compound	symmetry	case	functional	result	lab value
Sr₂RuTaO₆	P2₁/c	-	r2SCAN meta-GGA	bulk modulus K 185 GPa	-
Ag₂Hg₂SiSe₃S₂	P1	-	r2SCAN meta-GGA	decomposition energy ΔEd (compound minus competing phases) 41 meV/atom	-
B4As3P	Pmn21	-	HSE06 hybrid DFT	formation energy from the elements -0.19 eV per atom	-
melilite-type strontium magnesium disilicate	-	-	an estimate of Ce³⁺'s light (r2SCAN+U ΔSCF and a learned potential's force constants)	estimated Ce³⁺ Stokes shift 0.19 eV; estimated FWHM of each of the two Ce³⁺ emission bands at 300 K 178 meV	-
CsNb9C6Se6	P-31m	-	r2SCAN meta-GGA	shear modulus of elasticity 37 GPa; modulus of elasticity in tension 94 GPa	-
Mn(H₂PO₄)₂	C2/c	scheme: MBD-FI, parts: layers	HSE06 without dispersion (on r2SCAN+U+rVV10's structures)	HSE06 interlayer binding energy without van der Waals correction -1.5 meV Å⁻²	-
LiV₂O₄	Fd3̄m	-	r2SCAN meta-GGA	crystal density 4.15 g/cm3; decomposition energy ΔEd (compound minus competing phases) 12 meV/atom; atomization energy per atom 5.80 eV per atom; Fermi-level density of states 0.15 per eV per atom	-
Ni₃Ge₅Si	P3m1	-	r2SCAN meta-GGA	average volume per atom 14.9 Å³/atom	-
TiMo3C4	P-3m1	-	r2SCAN meta-GGA	net magnetic moment μ 0.00 μ_B/atom	-
Ni₅OF₈	P1̄	-	r2SCAN+U	shear modulus of elasticity 44 GPa; modulus of elasticity in tension 117 GPa	-
CaSn	Cmcm	-	r2SCAN meta-GGA	shear modulus of elasticity 26 GPa; modulus of elasticity in tension 64 GPa	-
Zr₂TiMoSi₂	P4̄m2	(112) surface	r2SCAN meta-GGA	E_vac − EF 3.84 eV	-
La₈Mo₈O₃₅	P1̄	-	r2SCAN+U	crystal density 5.76 g/cm3; decomposition energy ΔEd (compound minus competing phases) 65 meV/atom	-
tin(IV) selenide	C2/m	-	r2SCAN+rVV10	formation energy from the elements -0.42 eV per atom	SnSe2 (P-3m1): formation enthalpy -120 kJ/mol (298 K, thermochemical tables)
cubic cobalt monoxide	Fm3̄m	-	HSE06 hybrid DFT	calculated Eg^dir 4.23 eV; crystal density 6.48 g/cm3; decomposition energy ΔEd (compound minus competing phases) 37 meV/atom	density 6.47 g/cm³ (slightly cobalt-deficient Co1-xO)
Ca₄Ga₆O₁₂(O₂)	Fmm2	-	HSE06 hybrid DFT	formation energy from the elements -2.27 eV per atom	-